Calculations on Ti₂Pd₃ in Cmcm, No. 63 with rVV10 (remark: doubtful: it includes the strain energy of another functional's geometry) yield an enthalpy of formation of -0.55 eV atom⁻¹. Calculations on Ba₂HfReO₆ in P4/mmm, No. 123 with DFT-PBE yield an enthalpy of formation of -2.66 eV atom⁻¹. Calculations on Li₃Mn₄FeO₈ in P1̄, No. 2 with PBE+U yield an enthalpy of formation of -2.05 eV atom⁻¹. With DFT-PBE, we obtain for Zr2TiN3 in C2/m (C2/m order with 44% unlike pairs) an enthalpy of formation of -1.70 eV atom⁻¹. Calculations on HgCd₃S₃Se in P3m1, No. 156 with DFT (LDA) (remark: doubtful: it includes the strain energy of another functional's geometry) yield an enthalpy of formation of -0.52 eV atom⁻¹. With PET-MAD-S 1.6 (machine-learned potential), we obtain for WMo₃N₄ in P6₃mc, No. 186 an enthalpy of formation of -0.49 eV atom⁻¹. With DFT-PBEsol, we obtain for TlBiS2 in P63/mmc an enthalpy of formation of -0.43 eV atom⁻¹. With DFT (r2SCAN), we obtain for K₂SeOF₄ in Cmcm, No. 63 an enthalpy of formation of -2.30 eV atom⁻¹. With DFT-PBE, we obtain for PbSrRu2O6 in Imm2 (remark: doubtful: it includes the strain energy of another functional's geometry) an enthalpy of formation of -1.35 eV atom⁻¹. With SCAN, we obtain for PbSe in P63/mmc (remark: doubtful: it includes the strain energy of another functional's geometry) an enthalpy of formation of -0.45 eV atom⁻¹. Experiment gives PbSe (Fm-3m) a formation enthalpy of -24.6 kcal/mol (298 K). With DFT-PBEsol, we obtain for Sr₂CoTeO₆ in I4/m, No. 87 an enthalpy of formation of -1.90 eV atom⁻¹. Calculations on Mg₄HfZrO₈ in C2/m, No. 12 with r2SCAN+rVV10 yield an enthalpy of formation of -3.28 eV atom⁻¹. Calculations on Ti3NbSi4 in Pmmm with DFT (r2SCAN) yield an enthalpy of formation of -0.48 eV atom⁻¹. With DFT-PBE, we obtain for W₂Nb₂C₃ in I4/mmm, No. 139 (remark: doubtful: it includes the strain energy of another functional's geometry) an enthalpy of formation of -0.23 eV atom⁻¹. With DFT-PBE, we obtain for RbNaH₂O₂ in Pm, No. 6 an enthalpy of formation of -1.26 eV atom⁻¹. Calculations on Ru₇Ir₃ in P3m1, No. 156 with DFT-PBEsol yield an enthalpy of formation of -0.03 eV atom⁻¹. With PET-OMat-S (machine-learned potential), we obtain for MgCuSe₂ in Pmn2₁, No. 31 an enthalpy of formation of -0.61 eV atom⁻¹. With DFT-PBE, we obtain for Hf₃InN₄ in Pm3̄m, No. 221 (remark: doubtful) an enthalpy of formation of -1.03 eV atom⁻¹. Calculations on Ge5C3 in P-43m with DFT-PBE (remark: doubtful: it includes the strain energy of another functional's geometry) yield an enthalpy of formation of 0.60 eV atom⁻¹. With SCAN, we obtain for Cs₄InNbBr₁₂ in R3̄m, No. 166 (remark: doubtful: it includes the strain energy of another functional's geometry) an enthalpy of formation of -1.63 eV atom⁻¹. With DFT-PBEsol, we obtain for L12 PdCu3 in Pm-3m (started as P4/mmm (form 2)) (remark: doubtful: it includes the strain energy of another functional's geometry) an enthalpy of formation of -0.08 eV atom⁻¹. With DFT (r2SCAN), we obtain for ReMo₃S₅Te₃ in P3m1, No. 156 (remark: doubtful: it includes the strain energy of another functional's geometry) an enthalpy of formation of -0.56 eV atom⁻¹. Calculations on TlMnGeO4 in Pnma with PBE+U yield an enthalpy of formation of -1.71 eV atom⁻¹. Calculations on In₂GaAlO₆ in P6̄m2, No. 187 with DFT-PBE yield an enthalpy of formation of -1.99 eV atom⁻¹. Calculations on Cu2Ag4GaSi in R-3m with DFT-PBE yield an enthalpy of formation of 0.11 eV atom⁻¹. Calculations on boron monophosphide (BP) in P6̄m2, No. 187 with SevenNet-l3i5 (machine-learned potential) (remark: doubtful: it includes the strain energy of another functional's geometry) yield an enthalpy of formation of -0.01 eV atom⁻¹. In the lab, BP (F-43m) shows a formation enthalpy of -115 kJ/mol (give or take 0.024, from β-rhombohedral boron and white phosphorus, at 298 K, by fluorine combustion calorimetry). With PBE+D3(BJ), we obtain for VPtS₂Se₂ in P3̄m1, No. 164 an enthalpy of formation of -0.57 eV atom⁻¹. With SevenNet-0 (machine-learned potential), we obtain for KSbO₂ in R3̄m, No. 166 an enthalpy of formation of -1.27 eV atom⁻¹. With AM05, we obtain for NiPtGeSi in Pm, No. 6 (remark: doubtful: it includes the strain energy of another functional's geometry) an enthalpy of formation of -0.54 eV atom⁻¹. With DFT-PBEsol, we obtain for Hf₂WMoO₈ in Cmmm, No. 65 (remark: doubtful: it includes the strain energy of another functional's geometry) an enthalpy of formation of -2.70 eV atom⁻¹. With PET-OMAD-S (machine-learned potential), we obtain for WAl₃ in I4/mmm, No. 139 an enthalpy of formation of -0.12 eV atom⁻¹. With DFT (r2SCAN), we obtain for KCNSe in Pbcm, No. 57 an enthalpy of formation of -0.45 eV atom⁻¹.